DFT results

With r2SCAN, we obtain for Pb$_{2}$Pd (I4/mcm) a crystal density of 12.20 g/cc, a nearest-neighbor distance averaged over all atoms of 2.972 Å, an a of 6.936 Å, a c of 5.896 Å and a mean separation ⟨d⟩ between lead and its 15 closest neighbors of 3.434 Å. Experimentally, it has a = 6.863, c = 5.84 Å (powder XRD).
Calculations on Ge$_{4}$NiPt$_{3}$Ti$_{4}$ (P-43m) with HSE06 yield a crystal density of 9.315 g/cc, a nearest-neighbor distance averaged over all atoms of 2.488 Å, an a of 5.855 Å, a mean separation ⟨d⟩ between platinum and its 8 closest neighbors of 2.559 Å and a mean separation ⟨d⟩ between nickel and its 8 closest neighbors of 2.465 Å.
With r²SCAN+D3(BJ), we obtain for C$_{2}$I$_{6}$SiY$_{6}$ (C2/m) a crystal density of 5.189 g/cc, a nearest-neighbor distance averaged over all atoms of 2.791 Å, an a of 6.882 Å, a b lattice parameter of 11.92 Å, a c of 10.76 Å and a conventional unit-cell parameter β of 102.3 degrees.
With r2SCAN, we obtain for Nb$_{3}$Ni$_{2}$Si$_{4}$Ta (Cm) a crystal density of 8.131 g/cc, a nearest-neighbor distance averaged over all atoms of 2.412 Å, an a of 8.527 Å, a b lattice parameter of 5.032 Å, a c of 7.251 Å and a conventional unit-cell parameter β of 115.2 degrees.
Calculations on C$_{6}$CaMg$_{3}$ (Pm) with HSE06 yield a crystal density of 2.252 g/cc, a nearest-neighbor distance averaged over all atoms of 1.687 Å, an a of 5.402 Å, a b lattice parameter of 3.848 Å, a c of 6.567 Å and a conventional unit-cell parameter β of 91.94 degrees.
With r2SCAN, we obtain for Cl$_{2}$F$_{4}$MoNa$_{2}$ (C2/m) a crystal density of 2.885 g/cc, a nearest-neighbor distance averaged over all atoms of 2.124 Å, an a of 7.897 Å, a b lattice parameter of 9.144 Å, a c of 6.006 Å and a conventional unit-cell parameter β of 129.9 degrees.
With r2SCAN, we obtain for Cu$_{4}$PdPt$_{3}$ (Im-3m) a crystal density of 14.72 g/cc, a nearest-neighbor distance averaged over all atoms of 2.588 Å, an a of 5.976 Å, a mean separation ⟨d⟩ between palladium and its 8 closest neighbors of 2.588 Å and a mean separation ⟨d⟩ between platinum and its 8 closest neighbors of 2.588 Å.
Calculations on Cu$_{3}$S$_{3}$SbTe (Cm) with r2SCAN yield a crystal density of 5.222 g/cc, a nearest-neighbor distance averaged over all atoms of 2.344 Å, a mean separation ⟨d⟩ between sulfur and its 4 closest neighbors of 2.344 Å and a mean separation ⟨d⟩ between tellurium and its 4 closest neighbors of 2.613 Å.
Calculations on Co$_{4}$HfIn$_{4}$Ni$_{4}$Zr$_{3}$ (P-43m) with r2SCAN yield a crystal density of 9.221 g/cc, a nearest-neighbor distance averaged over all atoms of 2.715 Å, an a of 6.290 Å, a mean separation ⟨d⟩ between hafnium and its 8 closest neighbors of 2.707 Å and a mean separation ⟨d⟩ between zirconium and its 8 closest neighbors of 2.729 Å.
With PBEsol, we obtain for Sn8Bi2AsP3 (Pm) a crystal density of 7.172 g/cc, a nearest-neighbor distance averaged over all atoms of 2.817 Å, an a of 6.992 Å, a b lattice parameter of 4.075 Å, a c of 12.70 Å and a conventional unit-cell parameter β of 100.8 degrees.
With r2SCAN, we obtain for In2Ga2AlP4Sb (Pm) a crystal density of 4.436 g/cc, a nearest-neighbor distance averaged over all atoms of 2.436 Å, an a of 7.072 Å, a b lattice parameter of 4.065 Å, a c of 16.89 Å and a conventional unit-cell parameter β of 98.30 degrees.
Calculations on MgPdAg6 (Fmmm) with r2SCAN yield a crystal density of 9.526 g/cc and a mean separation ⟨d⟩ between silver and its 12 closest neighbors of 2.888 Å.
With PBEsol, we obtain for Ge$_{2}$O$_{8}$TaY (I-4m2) a crystal density of 6.348 g/cc, a nearest-neighbor distance averaged over all atoms of 1.821 Å, an a of 6.762 Å, a c of 6.213 Å and a mean separation ⟨d⟩ between germanium and its 4 closest neighbors of 1.756 Å.
Calculations on GePb$_{2}$SeTe$_{2}$ (C2/c) with PBEsol yield a crystal density of 7.829 g/cc, a nearest-neighbor distance averaged over all atoms of 2.955 Å, an a of 7.476 Å, a b lattice parameter of 13.18 Å, a c of 7.513 Å and a conventional unit-cell parameter β of 109.7 degrees.
Calculations on BaNi$_{2}$Pb$_{6}$Sr (Amm2) with r2SCAN yield a crystal density of 9.495 g/cc, a nearest-neighbor distance averaged over all atoms of 2.804 Å, an a of 7.038 Å, a b lattice parameter of 7.064 Å, a c of 11.15 Å and a mean separation ⟨d⟩ between nickel and its 5 closest neighbors of 2.640 Å.
Calculations on LaNbO$_{4}$ (Cmc2$_{1}$) with HSE06 yield a crystal density of 6.024 g/cc, a nearest-neighbor distance averaged over all atoms of 2.007 Å, an a of 3.923 Å, a b lattice parameter of 14.68 Å, a c of 5.663 Å and a mean separation ⟨d⟩ between niobium and its 6 closest neighbors of 1.985 Å. In experiments on LaNbO4 (monoclinic, C2/c), the density is 5.906 g/cm³ (powder, X-ray density, XRD unit cell).
Calculations on AgCa$_{2}$CuLa$_{2}$Pd$_{2}$ (Cm) with r2SCAN yield a crystal density of 6.085 g/cc, a nearest-neighbor distance averaged over all atoms of 2.908 Å, an a of 8.087 Å, a b lattice parameter of 8.900 Å, a c of 5.981 Å and a conventional unit-cell parameter β of 109.8 degrees.
With PBEsol, we obtain for AgO$_{2}$PS$_{2}$Zn (C2) a crystal density of 4.084 g/cc, a nearest-neighbor distance averaged over all atoms of 1.883 Å, an a of 7.311 Å, a b lattice parameter of 8.485 Å, a c of 5.075 Å and a conventional unit-cell parameter β of 129.1 degrees.
With r2SCAN, we obtain for W2Co3Cu3 (R32) a crystal density of 12.64 g/cc, a nearest-neighbor distance averaged over all atoms of 2.375 Å, an a of 6.781 Å, a c of 7.278 Å and a mean separation ⟨d⟩ between copper and its 14 closest neighbors of 2.675 Å.
With r2SCAN, we obtain for C$_{2}$Hf$_{5}$P$_{2}$Zr (Amm2) a crystal density of 11.11 g/cc, a nearest-neighbor distance averaged over all atoms of 2.344 Å, an a of 8.595 Å, a b lattice parameter of 3.419 Å, a c of 10.88 Å and a mean separation ⟨d⟩ between zirconium and its 2 closest neighbors of 2.279 Å.
Calculations on Al$_{4}$As$_{2}$NP (Pmm2) with r2SCAN yield a crystal density of 3.404 g/cc, a nearest-neighbor distance averaged over all atoms of 2.167 Å, an a of 3.741 Å, a b lattice parameter of 7.578 Å, a c of 5.210 Å and a nearest-neighbor distance averaged over Al atoms of 2.076 Å.
With r2SCAN, we obtain for Ga$_{4}$In$_{8}$P$_{3}$Sb$_{9}$ (Fmm2) a crystal density of 5.420 g/cc, a nearest-neighbor distance averaged over all atoms of 2.598 Å, an a of 8.808 Å, a b lattice parameter of 8.844 Å, a c of 37.54 Å and a mean separation ⟨d⟩ between phosphorus and its 4 closest neighbors of 2.529 Å.
Calculations on CdHgSeTe$_{7}$Zn$_{6}$ (Cm) with r2SCAN yield a crystal density of 5.917 g/cc, a nearest-neighbor distance averaged over all atoms of 2.629 Å, an a of 29.76 Å, a b lattice parameter of 4.349 Å, a c of 7.519 Å and a conventional unit-cell parameter β of 104.6 degrees.
Calculations on Al$_{2}$Cu$_{3}$GaTe$_{6}$ (P31m) with r2SCAN yield a crystal density of 5.414 g/cc, a nearest-neighbor distance averaged over all atoms of 2.569 Å, an a of 7.382 Å, a c of 7.019 Å, a mean separation ⟨d⟩ between gallium and its 4 closest neighbors of 2.709 Å and a mean separation ⟨d⟩ between aluminum and its 4 closest neighbors of 2.675 Å.